* uvarovite (Ca3Cr2Si3O12): vdW-DF3-opt2 B0 155 GPa [lab value: bulk modulus = 162 GPa (uvarovite, adiabatic)]
* zinc blende AlSb: hybrid DFT (HSE06) B0 56 GPa [lab value: bulk modulus = 58.1 GPa]
* layered LiCoO2 [R-3m]: PET-OMAD, Reuss's bound at 300 K, on a structure that the potential relaxed and DFT didn't B0 136 GPa [lab value: bulk modulus = 149 GPa]
* alpha-As2Te3: revPBE+D3 B0 42 GPa [lab value: bulk modulus = 24 GPa (powder, high-pressure X-ray diffraction)]
* scheelite-type BaMoO4: PBE+D3, under hydrostatic pressure B0 60 GPa [lab value: bulk modulus = 56 GPa (scheelite, high-pressure synchrotron powder X-ray diffraction)]
* rock salt EuS: rev-vdW-DF2 B0 58 GPa [lab value: bulk modulus = 61 GPa (cubic)]
* fluorite-type AuGa2: DFT-PBEsol B0 87 GPa
* chalcopyrite CdSiP2: OFR2 B0 82 GPa [lab value: bulk modulus = 97 GPa (chalcopyrite)]
* rock-salt AgBr [Fm-3m]: DFT (LDA) B0 63 GPa [lab value: bulk modulus = 40.5 GPa (rock salt, single crystal, 300 K, adiabatic, from single-crystal elastic constants, ultrasonic pulse)]
* galena (PbS) [Fm-3m]: PBEsol, Reuss's bound at 300 K, on the crystal relaxed again in that B0 56 GPa [lab value: bulk modulus = 59.3 GPa (galena)]
* triclinic CuWO4 [P-1]: HSE06+D3, Reuss's bound, as under hydrostatic pressure B0 103 GPa [lab value: bulk modulus = 139 GPa (triclinic cuproscheelite, high-pressure powder x-ray diffraction)]
* AlB2-type TaB2 [P6/mmm]: PBE0 B0 328 GPa [lab value: bulk modulus = 336.3 GPa (AlB2-type hexagonal, powder, equation of state from high-pressure X-ray diffraction)]
* rock salt TiC: PET-OMAD, Reuss's bound at 300 K, on a structure that the potential relaxed and DFT didn't B0 246 GPa [lab value: bulk modulus = 242 GPa (rock-salt)]
* rock salt PbTe [Fm-3m]: BLYP B0 32 GPa [lab value: bulk modulus = 39.8 GPa]
* cubic ScF3: r²SCAN+rVV10 B0 100 GPa [lab value: bulk modulus = 61 GPa (290 K, neutron powder diffraction)]
* CoPdO2 delafossite: r²SCAN0, Reuss's bound, as under hydrostatic pressure B0 240 GPa [lab value: bulk modulus = 224 GPa (delafossite, 3rd-order Birch-Murnaghan fit, high-pressure XRD)]
* pyrochlore Y2Ti2O7 [Fd-3m]: revPBE+D3 B0 190 GPa [lab value: bulk modulus = 204 GPa (high-pressure X-ray diffraction)]
* palmierite-type Sr3(PO4)2: AM05 B0 87 GPa [lab value: bulk modulus = 89.5 GPa (powder, room-temperature synchrotron XRD in multianvil press to 20 GPa)]
* matlockite-type PbBrF: PBE0 B0 27 GPa
* NaMgF3 [Pnma]: r²SCAN, Reuss's bound at 300 K B0 71 GPa [lab value: bulk modulus = 75.7 GPa (orthorhombic perovskite, single crystal, 298 K, adiabatic)]
* CeSn3 [Pm-3m]: r²SCANh B0 62 GPa [lab value: bulk modulus = 54.3 GPa (Cu3Au type)]
* rock salt PbSe: B3LYP B0 45 GPa [lab value: bulk modulus = 47.7 GPa (cubic, from elastic constants)]
* rock salt LiCl: PBE+D3 B0 37 GPa [lab value: bulk modulus = 29.8 GPa]
* scheelite LiYF4: rVV10 B0 85 GPa [lab value: bulk modulus = 81 GPa]